Computed values

Formula; Symmetry; Case; Functional; Remark; Mean atomic volume [Å³/atom]; experiment
HgS; P63mc, No. 186; under an applied pressure of 12 GPa; RPBE; -; 23.6; HgS (F-43m) at ambient pressure: volume 25.05 Å³/atom (diffraction)
KTaS3; R3c, No. 161; -; PET-OMAD-S+D3(BJ) (machine-learned potential); doubtful; 21.4; -
SnWO5; Cc, No. 9; -; MS2; -; 12.0; -
InBN2; P3m1, No. 156; -; LDA; -; 10.1; -
HfZrNbN3; P3m1, No. 156; ε_[0001] = +4.5%, uniaxial; PBE; -; 11.8; -
LiV2O4 spinel; -; -; MACE-MPA-0 (machine-learned potential); -; 11.0; volume 10.00 Å³/atom (295 K, diffraction)
AlBNP; P-6m2; -; PET-OMAD-S+D3(BJ) (machine-learned potential); -; 13.8; -
TiNbC2; Imma, No. 74; -; PET-OMat-S (machine-learned potential); -; 10.8; -
ZnSiN2; R3m, No. 160; -; PBE; -; 10.8; -
Ca3NSb; Pm-3m; -; LDA; -; 21.5; volume 22.87 Å³/atom (diffraction)
ZnInGe; F-43m, No. 216; -; r2SCAN; -; 22.4; -
Hg2Zn5S6Te; R3m, No. 160; -1% (0001) biaxial strain; PBEsol; -; 21.8; -
NbMoN2; P-6m2; -1% biaxial strain in the (0001) plane; PW91; -; 10.4; -
NbWMo2Se8; Imm2, No. 44; +0.75% (010) biaxial strain; PBE+D3(BJ); -; 20.3; -
Ti4MoAl3; Cm, No. 8; -1% (100) biaxial strain; PET-OMAD-S (machine-learned potential); -; 15.6; -
ordered In0.5Al0.5N; P-4m2, No. 115; -; LDA; -; 12.4; -
MgFeO3; R-3; -; SevenNet-l3i5 (machine-learned potential); -; 10.4; -
BaSrPt2O6; P-6m2, No. 187; under an applied pressure of 7.5 GPa; MACE-MPA-0+D3(BJ) (machine-learned potential); -; 13.8; -
Nb2CrN3; P-6m2; -; SevenNet-l3i5 (machine-learned potential); -; 10.2; -
CdZnPt2F12; P-1; -; SevenNet-0+D3(BJ) (machine-learned potential); -; 13.3; -
CdZn3S2Se2; P3m1, No. 156; -; PBEsol; -; 22.1; -
MgCd2HgTe4; Cm, No. 8; ε_[001] = +2.4%, uniaxial; MACE-MPA-0 (machine-learned potential); -; 36.7; -
NiSnNb2O8; C2/m, No. 12; +0.5% (001) biaxial strain; PET-OMat-S (machine-learned potential); -; 14.3; -
Ru5Pt3; Pmm2; -2% uniaxial strain along [100]; PET-OMAD-S (machine-learned potential); -; 13.8; -